We ran HSE06 on a Ru-on-Ta substitution (RuTa) (13-fold site) in Ta2Se (P4/nmm) (sublattice concentration 1/16) (remark: doubtful: it includes the strain energy of another functional's geometry) and found that its substitution energy E_sub is 0.36 eV.
We ran HSE12s on CoIrMnSi (Imm2) and found that its DOS within ~0.4 eV of EF is 0.269 states/eV per atom, its spin polarization around the Fermi energy is 16.30 % and its maximum spin magnetic moment on a single atom is 4.026 μB.
We ran HSE06 on a neutral Rh-site vacancy (VRh) (site 1 of 2) in PtRh2 (Pnma) (24-atom simulation cell, Rh-rich chemical potentials) (remark: doubtful: it includes the strain energy of another functional's geometry) and found that its energy of formation is 1.40 eV.
When a neutral N vacancy (site 2 of 4) in Sc4InAlN6 (P2/m) (24-atom cell) is calculated with HSE06, the theoretical max. energy gap near EF is 1.054 eV and the theoretical E_LUMO − E_HOMO is 0.000 eV.
When a Pt-on-Si substitution (PtSi) (site 1 of 2) in α-Si3N4 (sublattice concentration 1/12) is calculated with HISS, the theoretical max. energy gap near EF is 2.254 eV and the theoretical E_LUMO − E_HOMO is 2.254 eV. Measurements on undoped Si3N4 (P31c) find an optical gap of 5.6 eV (powder, diffuse reflectance edge).
When a neutral Ba-site vacancy (VBa) in Ta3Ba4LiO12 (Im-3m) (simulation box of 40 atoms) is calculated with r2SCAN, the total spin moment ms of the cell is 2 μB and the maximum spin magnetic moment on a single atom is 0.174 μB.
We ran HSE06 on a Ga-on-Zn substitution (GaZn) (site 1 of 2) in monoclinic ZnAs2 (sublattice concentration 1/16) and found that its theoretical max. energy gap near EF is 0.882 eV and its theoretical E_LUMO − E_HOMO is 0.000 eV. Experiment gives undoped ZnAs2 (monoclinic, P21/c) a band gap of 1.05 eV (exciton optical spectroscopy).
We ran r2SCAN on Ag2Pt (P2/m) and found that its atomic volume is 16.5 A^3/atom.
When Ta15PbW16 (I4mm) is calculated with HSE06, the DOS within ~0.4 eV of EF is 0.572 states/eV per atom.
When wadsleyite (Mg2SiO4) (Imma) is calculated with r2SCAN, the E_f is -3.04 eV atom⁻¹. In experiments on Mg2SiO4 (Imma), the formation enthalpy is -2139 kJ/mol (wadsleyite, 298 K).
When ZrRuNiIn (F-43m) is calculated with r2SCAN, the atomic volume is 16.2 A^3/atom.
When a neutral Mo-site vacancy (VMo) in Mo2Nb2TaSi10 (Fmmm) (45-atom cell, μi = μi(pure element)) is calculated with r2SCAN+SOC, the energy of formation is 5.04 eV.
We ran r2SCAN on Ga4Au2AgCuO8 (C2/m) and found that its E_f is -1.41 eV atom⁻¹.
When Bi5Ba2As (Cm) is calculated with MACE-MPA-0 (machine-learned potential), the VRH shear modulus G is 12.17 GPa, the VRH Young's modulus is 32.06 GPa, the highest Gamma-point phonon wavenumber of the calculated cell is 145.8 cm-1, the ΔH_mix relative to BaAs3 (C2/m) and BaBi3 (C2/m) is 40.08 meV atom⁻¹, the Poisson's ratio (Voigt–Reuss–Hill average) is 0.317 and the longitudinal wave velocity of the polycrystalline aggregate is 2.410 km s⁻¹.
When the (010) Sn5Sr surface (Immm) (t_film = 13.9 Å) is calculated with PBEsol, the surface energy σ is 0.70 J/m².
When RuTiSrBaO6 (F-43m) is calculated with PBEsol, the theoretical band gap Eg is 0.00 eV.